Computed values

D019 Ni3In (spin-restricted) was studied in r2SCAN+rVV10, where its ΔH_f equals -0.1 eV atom⁻¹. In experiments on Ni3In (P63/mmc), the formation enthalpy is -46.93 kJ/mol (298.15 K, experimental value quoted from Schmid).